Calculated properties

DFT (PBE) gives Nb₂CN [P3̄m1] (P-3m1 order with 8% unlike pairs) a density of states within about 0.4 eV of the Fermi level of 0.390 states/eV per atom. DFT (PBE) predicts that 3C-AlN has a volume of 10.7 Å³ per atom. In experiments on AlN (P63mc), the volume is 10.43 Å³/atom (diffraction). optB88-vdW gives CdIn2SnO6 [P-6m2] (remark: doubtful: it includes the strain energy of another functional's geometry) a formation energy of -1.47 eV per atom. DFT-LDA predicts that an atomically thin sheet of ZrSSe has an electron affinity of 5.45 eV.